Computed values

With rev-vdW-DF2, we obtain for ordered Ti₀.₅Zr₀.₅SSe in P3m1, no. 156 a calculated bandgap of 0.00 eV. With GGA-PBEsol, we obtain for Mo₄Cr₂NbHf in P4/mmm, no. 123 (uniaxially strained by +1% along [001]) a cell volume per atom of 15.1 Å³ per atom. With GGA-PBEsol, we obtain for Cd₂MgPAs in P3m1, no. 156 (uniaxially strained by +2.4% along [112̄0]) a calculated bandgap of 0.00 eV. Calculations on NaBi2 in Fd-3m with GGA-PBE yield a cell volume per atom of 35.1 Å³ per atom. With PW91, we obtain for Sr2Cu3O4Br2 in I4/mmm a N(E) within ~0.4 eV of E_F of 0.324 states/eV per atom and a maximum site-projected spin moment of 0.000 μ_B. With GGA-PBEsol, we obtain for Cu2TlSe2O10 in C2/m (+1.5% biaxial strain in the (001) plane) a cell volume per atom of 15.1 Å³ per atom. With PET-OMAD-S+D3(BJ) (machine-learned potential), we obtain for alpha-TiNBr in Pmmn, no. 59 (+1.5% equibiaxial strain in (001)) (remark: without LO-TO splitting) a highest-frequency Γ mode without LO–TO splitting of 606 cm^-1. Calculations on a nanosheet of Sc₂ZnS₄ with MS2 yield a calculated bandgap of 0.00 eV. Calculations on Sc₃BAl₂N₆ in Amm2, no. 38 with LDA yield a calculated direct band gap of 1.325 eV. Calculations on Sr₃In₃Si₂TaO₁₄ in P321, no. 150 with GGA-PBEsol (remark: without LO-TO splitting) yield a highest-frequency Γ mode without LO–TO splitting of 945 cm^-1. Calculations on PrCoGa3 in C2/m with GGA-PBE yield a cell volume per atom of 18.7 Å³ per atom. Calculations on Zr2Sn2S7Se in P3m1 (at 0.5 GPa) with HSE06@PBE yield a calculated direct band gap of 2.115 eV. As measured, La7Ni3 (P63mc) has a volume of 28.83 Å³/atom (diffraction). Calculations on La7Ni3 in P63mc with GGA-PBE yield a cell volume per atom of 28.7 Å³ per atom. With r2SCAN+rVV10, we obtain for HgCu₂SiSe₄ in I4̄, no. 82 (under 4 GPa) a calculated bandgap of 0.64 eV. With r2SCAN+D3(BJ), we obtain for HP3-SiS₂ (with the lattice vectors of GeS₂) a calculated bandgap of 3.62 eV. Calculations on La2Au2GeIn in P3m1 with PET-MAD-S 1.6 (machine-learned potential) yield a bulk elastic modulus of 73 GPa. As measured, SrSe (Fm-3m) has a smallest direct gap of 4.47 eV (single crystal, optical spectra). Calculations on rock-salt SrSe with GW (G0W0@LDA) yield a calculated direct band gap of 3.974 eV. Calculations on Ni₃Fe₂Mn in Pmmm, no. 47 (under biaxial strain of +1.5% in the (100) plane, other dimensions fixed) with GGA-PBEsol yield a net magnetic moment μ of 1.47 Bohr magnetons per atom. With revPBE, we obtain for Cu₃Fe in P4/mmm, no. 123 (+2.4% equibiaxial strain in (001)) (remark: doubtful: it includes the strain energy of another functional's geometry) an E_strain of -5.872 meV atom⁻¹. With GGA-PBE, we obtain for Mn7Co in Pmmm a cell volume per atom of 11.3 Å³ per atom. Calculations on AlB₂As₃ in P3m1, no. 156 (+0.8% equibiaxial strain in (0001)) with rVV10 yield a N(E) within ~0.4 eV of E_F of 0.232 states/eV per atom, an E_strain of 1.896 meV atom⁻¹ and a mean in-plane stress (negative in compression) of 2.117 GPa. With GGA-PBE, we obtain for MnCdS₂ in I4̄2d, no. 122 a maximum site-projected spin moment of 3.933 μ_B. Calculations on a nanosheet of MoSSe (isotropic in-plane strain of +1.2%) with HSE06@PBE yield a calculated bandgap of 2.11 eV. With GGA-PBEsol, we obtain for GaY₂N₃ in Cm, no. 8 (remark: doubtful) an orientationally averaged effective hole mass (harmonic average) of 2.524 m0. With PET-OMat-S (machine-learned potential), we obtain for MoNbV₂O₈ in Cmmm, no. 65 (remark: doubtful: it relaxed to a cell whose proportions differ from the given one's by over 8%) a cell volume per atom of 11.4 Å³ per atom. Calculations on Zr₄CN₃ in Pm3̄m, no. 221 (-2.4% equibiaxial strain in (001)) with r2SCAN+D3(BJ)-ATM+SOC yield a N(E) within ~0.2 eV of E_F of 0.266 states/eV per atom. Calculations on NbHfSi₂O₈ in P4̄m2, no. 115 with LDA (remark: doubtful) yield a N(E) within ~0.4 eV of E_F of 0.228 states/eV per atom. With GGA-PBE, we obtain for InCrCN in P4/mmm a net magnetic moment μ of 0.61 Bohr magnetons per atom. Calculations on HfSiO₄ in P2, no. 3 (-2.25% strain along [010], no Poisson relaxation) with GGA-PBE (remark: doubtful) yield an orientationally averaged effective hole mass (harmonic average) of 2.485 m0. With r²SCAN, we obtain for CsInClBr in P4mm (remark: doubtful) an orientationally averaged effective hole mass (harmonic average) of 1.341 m0. With LDA, we obtain for ordered SnS₁.₅Se₀.₅ in P3m1, no. 156 (+1% equibiaxial strain in (0001)) a calculated bandgap of 0.54 eV. Calculations on YIn2Cu3O6 in C2/m with HSE yield a calculated bandgap of 2.45 eV.